First-principles data

| Compound | Symmetry | Case | Method | Result | measured |
|---|---|---|---|---|---|
| (111)-oriented fcc Au surface | - | 7.0 Å film | EAM (force field) | surface energy 1.17 J/m2 | Au (Fm-3m): mean surface energy 1.41 J/m² (near melting point) |
| NaMnO₂ | P2/c, no. 13 | - | PBEsol+U | highest spin magnetic moment among all atomic sites 3.680 μ_B | NaMnO2 (C2/m): ordered moment 2.92 μB (for Mn) |